DFT results

[HSE06] tetragonal In2GeSe [I-42d]: calculated band-gap energy = 0.5 eV
[HSE06] trigonal Sr3ZnNb2O9 [P-3m1]: calculated band-gap energy = 4.3 eV
[HSE06] anti-Ruddlesden–Popper Ca4As2O [I4/mmm]: calculated band-gap energy = 1.9 eV
[DD-r2SCANH with spin-orbit coupling] tetragonal ordered AgIn0.5Ga0.5Se2 [I-4]: calculated band-gap energy = 1.3 eV; vs experiment: AgIn0.5Ga0.5Se2 (alloy, I-42d): band gap = 1.4 eV (optical transmission edge)
[r²SCAN] Fe3Al [Fm-3m]: calculated band-gap energy = 0.0 eV; vs experiment: band gap = 0 eV (metallic, no gap)
[r²SCAN] wurtzite InSb: calculated band-gap energy = 0.1 eV; vs experiment: InSb (sphalerite, F-43m): band gap = 0.17 eV (300 K, direct)